Computed values

When Mo2Co3Ni in P-6m2, hexagonal is calculated with r2SCAN meta-GGA, the magnetic moment per atom is 0.80 Bohr magnetons per atom. We ran optB86b-vdW on ScRhFeCd in I-4m2 and found that its magnetic moment per atom is 0.42 Bohr magnetons per atom. We ran DFT (PBEsol) on CoTaO3 in R-3 and found that its magnetic moment per atom is 0.40 Bohr magnetons per atom. We ran rev-vdW-DF2 on Mg4Mn4Si3Ge in I4mm (+1% uniaxial strain along [110]) (remark: not the ground state; doubtful: the result may owe much to the strain of another method's geometry) and found that its magnetic moment per atom is 0.67 Bohr magnetons per atom. When L12 CoPt3 is calculated with r2SCAN+rVV10, the magnetic moment per atom is 0.72 Bohr magnetons per atom. Experiment gives it a saturation moment per atom of 0.61 μB. We ran DFT-LDA on CoPdNi4 in P2/m, monoclinic and found that its magnetic moment per atom is 0.75 Bohr magnetons per atom. When Zr2CrMn2Fe in C2/m, monoclinic is calculated with EV93 (remark: doubtful), the magnetic moment per atom is 0.57 Bohr magnetons per atom. When NiSiO3 in R-3, rhombohedral (uniaxial [0001] strain of -1.5%) is calculated with DD-RSH-CAM, the magnetic moment per atom is 0.40 Bohr magnetons per atom. We ran DFT (PBEsol) on BaSrFe2C6 in Fm-3m and found that its magnetic moment per atom is 0.46 Bohr magnetons per atom. When TiV2MoSe6 in R3, rhombohedral is calculated with AM05 (remark: doubtful), the magnetic moment per atom is 0.23 Bohr magnetons per atom. We ran HSE06 hybrid DFT on NaLaVO4 in P4/nmm, tetragonal (uniaxial [001] strain of -2.25%) (remark: not the ground state) and found that its magnetic moment per atom is 0.14 Bohr magnetons per atom. We ran r2SCAN+rVV10 on CuSiO3 in Pmma, orthorhombic (uniaxial [010] strain of -3%) (remark: not the ground state) and found that its magnetic moment per atom is 0.20 Bohr magnetons per atom.